BEEF-vdW predicts that MgHg3Se4 (Pc, No. 7) (uniaxial strain ε = +1% along [001]) has an energy difference ΔE with respect to the unstrained lattice of 0.307 meV per atom and a uniaxial normal stress (compression negative) of 0.336 GPa. evGW0@r2SCAN predicts that yttrium niobate (P-4m2, No. 115) has a calculated direct band gap of 3.436 eV. Experiment gives YNbO4 (monoclinic fergusonite, C2/c) a band gap of 4.55 eV (powder, UV-vis diffuse reflectance). r2SCAN meta-GGA gives Mg2Cd5STe6 (Cm) (+1% uniaxial strain along [010]) a lattice parameter a of 32.52 angstrom, a lattice constant b of 4.599 angstrom, a length of lattice vector c of 6.344 angstrom, a mass density of 5.025 g/cc, an average nearest-neighbor distance ⟨dNN⟩ of 2.727 angstrom and a shortest Cd nearest-neighbour distance of 2.579 angstrom. HSE06 hybrid DFT predicts that Ta5VCr2 (I4/mmm, No. 139) ((110)-plane biaxial strain: +1.5%) has a DOS near EF (about ±0.2 eV) of 0.865 states/eV per atom, an energy difference ΔE with respect to the unstrained lattice of 6.078 meV per atom and a half-trace of the in-plane stress tensor (compression negative) of 4.516 GPa. HSE06+D3(BJ) gives Po3AsP (P2/c, No. 13) ((100)-plane biaxial strain: +1.5%) a calculated E_gap of 0.0 eV. PBEsol+DMFT predicts that MgV3N (Pm-3m, No. 221) has a largest screened d-shell local moment in the paramagnetic phase of 0.609 Bohr magnetons, a max. d-shell μ_inst of 2.025 Bohr magnetons and a quasiparticle mass enhancement of 1.621. r2SCAN meta-GGA gives ZrCoZn5 (P4/mmm, No. 123) ((001)-plane biaxial strain: -1.6%) a lattice parameter a of 4.115 angstrom, a length of lattice vector c of 6.390 angstrom, a mass density of 7.321 g/cc, an average nearest-neighbor distance ⟨dNN⟩ of 2.533 angstrom, a shortest Co nearest-neighbour distance of 2.421 angstrom and a distance from Co to its farthest first-shell neighbor of 2.421 angstrom. GGA-PBEsol gives MnFeNi6 (P4/mmm) (+3.6% shear strain between [110] and [001]) a magnetic moment per atom of 1.2 Bohr magnetons per atom. r2SCAN+D3(BJ) predicts that B4N2PAs (Pmm2) has a calculated E_gap of 0.1 eV. r2SCAN meta-GGA gives TaMo (Pm-3m) (remark: without LO-TO splitting) a highest Γ-point phonon frequency of 228 cm-1. r2SCAN+rVV10 predicts that Ag2Cu2Zn (R-3m, No. 166) has a DOS near EF (about ±0.2 eV) of 0.267 states/eV per atom. r2SCAN+D3(BJ) gives C38H40Cl6N6O2S2 (P-1, No. 2) (remark: doubtful: the cell isn't fully relaxed) a lowest ω_opt(Γ) (< 0 if imaginary) of 31.25 cm-1. evGW@r2SCAN predicts that Mg2Zn4Se5Te (Cm, No. 8) ((100)-plane biaxial strain: +2%) has a calculated direct band gap of 2.671 eV. rev-vdW-DF2 predicts that Sn5Ge3O8 (P4mm, No. 99) (ordering with P4mm symmetry, 50% of pairs unlike) has a calculated E_gap of 0.6 eV. PET-MAD-S 1.6 (machine-learned potential) predicts that CdHgSeTe (P4/nmm, No. 129) has a C44 of 17.95 GPa, a Poisson's ratio (Voigt–Reuss–Hill average) of 0.303, a longitudinal wave velocity of the polycrystalline aggregate of 3.141 km/s, a transverse acoustic velocity vT in polycrystalline form of 1.669 km/s and an elastic Debye temperature θD of 187.1 K. DFT-LDA predicts that AuCd2AlTe4 (I-42m, No. 121) (remark: doubtful: the gap is so narrow that the bands may be inverted) has a me* of 0.03 m_e. GGA-PBEsol gives copper cobalt tin sulfide (Fmm2, No. 42) a maximum site-projected spin moment of 1.858 Bohr magnetons. AM05 predicts that Ba2TiSnO6 (Fm-3m, No. 225) (ε_biax = -2.25% in the (001) plane, all other strains zero) has a calculated E_gap of 3.0 eV. GGA-PBEsol predicts that FeCo3Pd (P1, No. 1) (ordered Cm structure) has a V/N of 12 Å³ per atom. r2SCAN+D3(BJ) gives SbSe2 (C2/m) a V/N of 27 Å³ per atom. GGA-PBEsol predicts that Cd3HgTe4 (Fmm2, No. 42) (uniaxial strain ε = -0.75% along [110]) (remark: doubtful: it relaxed to a cell whose proportions differ from the given one's by over 8%) has a directional harmonic mean hole mass ⟨1/mh*⟩⁻¹ of 0.070 m_e, an energy difference ΔE with respect to the unstrained lattice of 0.289 meV per atom and a uniaxial normal stress (compression negative) of -0.304 GPa. DFT-LDA predicts that palladium monotelluride (F-43m, No. 216) has a DOS near EF (about ±0.2 eV) of 0.831 states/eV per atom. GGA-PBEsol predicts that YCo5 (P6/mmm, No. 191) (uniaxial strain ε = +2% along [11-20]) has a V/N of 13 Å³ per atom. Experiment gives unstrained YCo5 (P6/mmm) a volume of 13.88 Å³/atom (diffraction). HISS gives Cd2FeHgTe4 (Pmm2, No. 25) (uniaxially strained by +2.25% along [010], zero transverse strain) a maximum site-projected spin moment of 3.704 Bohr magnetons, an energy difference ΔE with respect to the unstrained lattice of 3.674 meV per atom and a uniaxial normal stress (compression negative) of 1.537 GPa. r2SCAN+D3(BJ) predicts that tungsten thiotetrabromide (P-1, No. 2) (at 1 gigapascals) has a V/N of 28 Å³ per atom. Experimentally, WSBr4 (P21/c) at ambient pressure has a volume of 29.21 Å³/atom (diffraction). TASK gives Na3BrI2 (Imm2, No. 44) (in the Ag3BrI2 lattice) a directional harmonic mean hole mass ⟨1/mh*⟩⁻¹ of 1.682 m_e. GGA-PBEsol predicts that Mn4Fe2PbGa (P-4m2, No. 115) (remark: not the ground state; doubtful: the cells may be in different spin or electronic states, so their differences needn't come from the stated change) has a DOS near EF (about ±0.2 eV) of 1.168 states/eV per atom, a spin polarization near the Fermi level of 0.06 % and a maximum site-projected spin moment of 2.234 Bohr magnetons. HSE06 hybrid DFT gives Mo3Ni2AgAl15 (Cm, No. 8) (remark: doubtful: the cell isn't fully relaxed) a V/N of 15 Å³ per atom. PBEsol+DMFT predicts that CaNiSi2 (P63/mmc, No. 194) (uniaxial strain ε = -1% along [0001]) has a largest screened d-shell local moment in the paramagnetic phase of 0.029 Bohr magnetons, a max. d-shell μ_inst of 0.935 Bohr magnetons and a quasiparticle mass enhancement of 1.041. r2SCAN+D3(BJ) predicts that TiHf2S5Se (Cm, No. 8) has a directional harmonic mean hole mass ⟨1/mh*⟩⁻¹ of 0.404 m_e. r2SCAN meta-GGA predicts that Ti6CoPt (I4/mmm, No. 139) has a DOS near EF (about ±0.2 eV) of 1.156 states/eV per atom. WC gives Co2Mg3 (P-3m1, No. 164) a magnetic moment per atom of 0.4 Bohr magnetons per atom.